Ta$_{2}$Nb$_{2}$WB$_{5}$ (R-3m, rhombohedral), on the lattice of Ta2Nb2WC5
functional: LAK
DOS within ~0.2 eV of E$_{F}$: 0.210 states/eV per atom

CuAu-ordered copper indium diselenide, at 2 GPa
functional: vdW-DF2
lowest zone-center optical phonon frequency (negative if imaginary): 45.59 1/cm

HfZr3Si4 (Pm), on the lattice of HfTi3Si4
functional: PBE
DOS within ~0.2 eV of E$_{F}$: 0.216 states/eV per atom

CuMnO$_{2}$ (P-1, triclinic), at 1.5 GPa
functional: mBJ
largest atomic spin magnetic moment: 3.552 μB
observed: CuMnO2 (triclinic low-temperature crednerite (C-1 setting), P-1) at ambient pressure: ordered moment = 3.03 μB (for Mn, 4 K, neutron powder diffraction)

Cs$_{2}$CdPbBr$_{6}$ (P4/mmm, tetragonal), +3% biaxial strain in the (100) plane, other dimensions held
functional: GLLB-SC
theoretical E$_{g}$^dir: 3.047 eV

ordered Sc$_{0.5}$Al$_{0.5}$N (P3m1, trigonal)
functional: SCAN
remark: doubtful: it includes the strain energy of another functional's geometry
formation enthalpy: -1.67 eV atom⁻¹

Ga$_{3}$Al$_{4}$PAs$_{6}$ (Cm, monoclinic)
functional: HSE06@PBE
theoretical band gap: 1.93 eV

HfSnS$_{4}$ (P3m1, trigonal), +0.75% shear strain between [1-100] and [11-20]
functional: r2SCAN+D3(BJ)
remark: doubtful
hole conductivity effective mass (directional harmonic mean): 0.933 mₑ

K$_{3}$NaMnCl$_{6}$ (R-3c, rhombohedral), spins ferromagnetic
functional: r2SCAN
largest atomic spin magnetic moment: 4.479 μB

Ba$_{2}$PCl (R-3m, rhombohedral)
functional: PBEsol
lowest zone-center optical phonon frequency (negative if imaginary): 74.76 1/cm

ordered AlAs$_{0.5}$Sb$_{0.5}$ (R3m, rhombohedral)
functional: WC
remark: without LO-TO splitting
highest optical phonon frequency at Γ: 358 1/cm

Co$_{7}$Ni (Pmm2, orthorhombic), +1.5% biaxial strain in the (001) plane
functional: r2SCAN
cell volume per atom: 10.8 Å^3/atom

MgAl$_{2}$SnO$_{6}$ (R32, rhombohedral), at 8 GPa
functional: SCAN
theoretical band gap: 2.32 eV

LiCaLaHf3O9 (P3m1)
functional: PBE
theoretical E$_{g}$^dir: 3.691 eV

La$_{2}$FeAlO$_{6}$ (P4/mmm, tetragonal)
functional: PET-OMat-S (machine-learned potential)
cell volume per atom: 11.3 Å^3/atom

TbMn$_{8}$Ge$_{3}$ (C2/c, monoclinic)
functional: PBE
cell volume per atom: 13.8 Å^3/atom